According to HSE06, a (112) slab of CuNiCr2O8 (#12) (O termination above 2 O, from the bulk band edges) has an IP of 8.37 eV.
At the r²SCAN level, a (001) slab of La2Si3O9 (#12) (a half-occupied layer of O termination above 2 O and Si, from the bulk band edges) shows an IP of 6.99 eV.
At the r²SCAN level, a (10-11) slab of ZnB9N (#166) (3 B termination above B, from the bulk band edges) shows an IP of 4.58 eV.
At the r2SCAN+U level, a (001) slab of double perovskite Sr2NiWO6 (#87) (a half-occupied layer of Sr2O2 termination above NiWO4, from the bulk band edges) shows an IP of 3.98 eV.
At the HSE06 level, a (131) slab of YSc5N6 (#12) (YSc5N6 termination above YSc5N6, from the bulk band edges) shows an IP of 3.96 eV.
According to r²SCAN, a (101) slab of LaZnPO (#129) (La termination above ZnO, from the bulk band edges) has an IP of 2.90 eV.
According to r²SCAN, a (001) slab of Hg2GeSiP4 (#82) (a half-occupied layer of P termination above HgSi, from the bulk band edges) has an IP of 5.42 eV.
According to r²SCAN, a (100) slab of ordered RuSe0.5S1.5 (#4) (2 S termination above Ru, from the bulk band edges) has an IP of 5.43 eV.
According to HSE06, a (001) slab of SrSn2Se3 (#71) (a half-occupied layer of SrSe termination above SnSe, from the bulk band edges) has an IP of 3.03 eV.
According to r2SCAN+U, a (100) slab of SrCaCoF7 (#62) (F termination above CaF4, from the bulk band edges) has an IP of 8.66 eV.
According to r²SCAN, a (101) slab of Al4CON2 (#121) (a half-occupied layer of O termination above Al, from the bulk band edges) has an IP of 5.46 eV.
According to r²SCAN, a (100) slab of ordered Mg0.75Cd0.25O (#31) (MgCdO2 termination above O, from the bulk band edges) has an IP of 5.99 eV.
According to r²SCAN, a (110) slab of half-Heusler LiAlSi (LiAlSi termination above LiAlSi, from the bulk band edges) has an IP of 3.85 eV.
According to r2SCAN+rVV10, a (0001) slab of 2H beta-GaSe (Se termination above Ga, from the bulk band edges) has an IP of 5.31 eV. Experiment gives GaSe (P-6m2) an ionisation energy of 5.4 eV (ultraviolet photoemission in ultrahigh vacuum).
According to HSE06, a (1-10) slab of Ag3SbF12 (#2) (F termination above F and F, from the bulk band edges) has an IP of 8.93 eV.
At the HSE06 level, the (10-10) surface of RbNiBr3 (P63/mmc) (ending in RbBr over 2 Br, from the bulk band edges) shows an IP of 6.33 eV.
According to r²SCAN, a (10-10) slab of BaZnO2 (#152) (ZnO termination above ZnO, from the bulk band edges) has an IP of 5.38 eV.
At the r²SCAN level, the (001) surface of RbCuCl3 (C2/c) (ending in Rb over Cl, from the bulk band edges) shows an IP of 6.05 eV.
At the HSE06 level, the (111) surface of SrZrF6 (Cmme) (ending in F (out of SrF) over F, F, Sr (out of SrF) and ZrF, from the bulk band edges) shows an IP of 10.72 eV.
According to r2SCAN+rVV10, a (001) slab of SnS (#63) (a half-occupied layer of SnS termination above SnS, from the bulk band edges) has an IP of 5.23 eV. As measured, SnS (Pnma) has an ionisation energy of 4.71 eV (single crystal, 300 K, XPS).
At the r²SCAN level, the (20-1) surface of Zn(N3)2 (C2) (ending in half a plane of N over N, from the bulk band edges) shows an IP of 6.73 eV.
According to HSE06, the (10-1) surface of Lu6Ge4O17 (P2/c) (ending in O over Ge and Lu, from the bulk band edges) has an IP of 7.91 eV.
At the r2SCAN+U level, the (10-11) surface of Tl2Nb6VCl18 (R-3) (ending in Cl over 2 Cl, from the bulk band edges) shows an IP of 4.97 eV.
According to HSE06, a (0001) slab of BaB2O4 (#167) (Ba termination above B3O6, from the bulk band edges) has an IP of 6.44 eV.